According to DFT (PBEsol), Rh12NbTa3 (#229) has an average volume per atom of 14 Å³/atom.

At the DFT (r2SCAN) level, ZnAg4Ba (#187) shows an average volume per atom of 22 Å³/atom.

At the HSEsol level, NbNi3 (P63/mmc) shows an average volume per atom of 12 Å³/atom. Experiment gives NbNi3 (Pmmn) a volume of 12.32 Å³/atom (diffraction).

According to DFT (r2SCAN), ScTlGeCl6 (P312) has an average volume per atom of 30 Å³/atom.

At the PET-OMat-S (machine-learned potential) level, Sn2SiGe3 (#119) shows an average volume per atom of 27 Å³/atom.

At the DFT (PBEsol) level, Au4Er (#87) shows an average volume per atom of 18 Å³/atom.

At the DFT (r2SCAN) level, SnAg2GeSi2P6 (#1) shows an average volume per atom of 21 Å³/atom.

According to PET-OMat-S+D3(BJ) (machine-learned potential), Zr2Hf3SSe9 (#8) has an average volume per atom of 24 Å³/atom.

At the DFT (PBEsol) level, PdCu5TiY (#25) shows an average volume per atom of 14 Å³/atom.

According to DFT (r2SCAN), SnGaFeZr6 (#174) has an average volume per atom of 21 Å³/atom.

At the DFT (r2SCAN) level, GaAuCa2 (#38) shows an average volume per atom of 26 Å³/atom.

According to hybrid DFT (HSE06), CuPtPd5Co4Fe (#6) (remark: doubtful: the cell isn't fully relaxed) has an average volume per atom of 14 Å³/atom.

According to MACE-MPA-0 (machine-learned potential), Ti3VB4 (Cm) has an average volume per atom of 10 Å³/atom.

According to MACE-MPA-0 (machine-learned potential), SnNi2Y2 (#71) has an average volume per atom of 20 Å³/atom.

According to DFT (PBEsol), CuPdBaSb2 (#129) has an average volume per atom of 23 Å³/atom.

According to PET-OMat-S+D3(BJ) (machine-learned potential), LiNaCs2TeSe (#24) has an average volume per atom of 34 Å³/atom.

At the DFT (PBEsol) level, γ''-iron mononitride shows an average volume per atom of 9 Å³/atom. In experiments on it, the volume is 9.99 Å³/atom (diffraction).

According to vdW-DF, Sn4Ag (#68) has an average volume per atom of 29 Å³/atom.

At the MACE-MPA-0 (machine-learned potential) level, NbV5Fe2 (I4/mmm) shows an average volume per atom of 13 Å³/atom.

According to DFT (PBEsol), Zn2SnCdTe4 (#12) has an average volume per atom of 26 Å³/atom.

At the hybrid DFT (HSE06) level, In2AlPdRh2Zr3 (#38) shows an average volume per atom of 18 Å³/atom.

At the DFT (LDA) level, cadmium(II) oxide (#140) shows an average volume per atom of 17 Å³/atom. Experimentally, CdO (Fm-3m) has a volume of 12.94 Å³/atom (diffraction).

According to DFT (r2SCAN), Nb4TiC4 (#87) has an average volume per atom of 12 Å³/atom.

According to SCAN, TiHfSi2O8 (#44) has an average volume per atom of 10 Å³/atom.